Calculated properties

crystal; symmetry; case; experiment; functional; remark; result
w-BN; P63mc; neutral B vacancy, under +1.5% of biaxial strain in the (0001) plane, 36-atom cell; undoped BN (hexagonal (h-BN), P63/mmc): band gap 5.8 eV (reflection); GGA-PBEsol; doubtful: the moment doesn't fit the electron count, so bands are partly filled on this k-mesh; "calculated largest Eg near the Fermi energy 4.697 eV; calculated occupied-unoccupied gap 0.000 eV"
manganosite (manganese(II) oxide); -; (1 1 0) slab, slab thickness = 6.3 Å; -; GGA-PBE; not the ground state; "DOS within ~0.2 eV of EF 0.557 states/eV per atom; near-EF spin polarization 32.11 %; maximum local spin moment 4.389 μB"
Ga₂AlN₃; Immm; -; Ga2AlN3 (alloy, P63mc): band gap 4.09 eV (film, photoluminescence peak); LAK; -; calculated energy gap 2.3 eV
IrRh₂Al₃; Cmmm; neutral rhodium antisite on the aluminum site (next to 2 Ir and 6 Rh), 24-atom host supercell, chemical potentials taken from the elemental phases; -; LDA; -; formation energy 2.9 eV
Bi3SbI12; R3; -; -; PBE+D3(BJ); -; "density ρ 5.646 g/cm³; mean NN distance 3.066 Å; a 7.494 Å; c lattice constant 41.21 Å; average bond length from Bi to its 6 closest atoms 3.095 Å; average bond length from Sb to its 6 closest atoms 3.039 Å"
tungsten mononitride (WN); P6₃/mmc; niobium dopant on a tungsten site (site 2 of 2), sublattice concentration 1/16; -; r2SCAN+SOC; -; DOS within ~0.4 eV of EF 0.308 states/eV per atom
tetragonal scheelite bismuth vanadate; -; chlorine dopant on an oxygen site, 6.25% Cl doping; -; r2SCAN+rVV10; -; "calculated largest Eg near the Fermi energy 1.387 eV; calculated occupied-unoccupied gap 0.961 eV"
low cristobalite (silica); -; (0 0 1) slab, slab thickness = 7.0 Å; SiO2 (amorphous): electron affinity 0.9 eV (298 K); HSE06@PBE; -; electron affinity 4.1 eV